Within HSE, Sn2ZnCdTe4 (P3m1) (-1% biaxial strain in the (0001) plane) is found to have a calculated bandgap energy of 0.43 eV.

MgZn2Cl6 (C2/m) was studied in evGW0@r²SCAN, where its calculated bandgap energy equals 7.37 eV.

Cu2Sn3ZnO6 (P4mm) (on the lattice of Cd2Sn3ZnO6) was studied in r²SCAN+rVV10, where its calculated bandgap energy equals 0.00 eV.

MoCu3S4 (P-43m) (on the lattice of MoCu3Se4) was studied in LAK, where its calculated bandgap energy equals 0.00 eV.

Within PBEsol+DMFT, TaFeNi2 (Amm2) is found to have a calculated bandgap energy of 0.00 eV.

Within DD-RSH-CAM, Sn2TiO4 (P42/mbc) (+3% uniaxial strain along [110]) is found to have a calculated bandgap energy of 2.42 eV. In the lab, Sn2TiO4 (P42/mbc) shows an optical gap of 1.5 eV (roughly, the onset of the photovoltage, at an unstated temperature, by surface photovoltage spectroscopy, on a powder).

Within HSE, Ba2AgSbO6 (I4/m) (-2.4% uniaxial strain along [001]) (remark: doubtful: the k-points may have missed a band edge, or a crossing of bands) is found to have a calculated bandgap energy of 1.91 eV.

Within HSE, Ti5Ni6Al (Immm) (on the lattice of Ti5Ru6Al) is found to have a calculated bandgap energy of 0.00 eV.

NiMoH6 (R-3m) was studied in r²SCAN, where its calculated bandgap energy equals 0.00 eV.

Within HSE, CsNa2P (Pmmn) is found to have a calculated bandgap energy of 0.94 eV.

Within HSE, Ta4CrW3N4 (I4mm) (+1.5% biaxial strain in the (001) plane) is found to have a calculated bandgap energy of 0.00 eV.

NpAu2Ge2 (I4/mmm) (+0.75% uniaxial strain along [100]) was studied in r²SCAN (remark: not the ground state), where its calculated bandgap energy equals 0.00 eV.

HfPd2Se6 (C2/m) (on the lattice of PtPd2Se6) was studied in HSE, where its calculated bandgap energy equals 0.00 eV.

C12H8N2O4 (P-1) (at 2 GPa) was studied in HSEsol, where its calculated bandgap energy equals 3.32 eV.

Within GGA-PBEsol, scandia (Pbca) is found to have a calculated bandgap energy of 3.90 eV. Measurements on Sc2O3 (Ia-3) find a band gap of 6.0 eV (approximate).

Within r²SCAN+D3(BJ), Hf3Ti2S5Se5 (Cm) is found to have a calculated bandgap energy of 0.22 eV.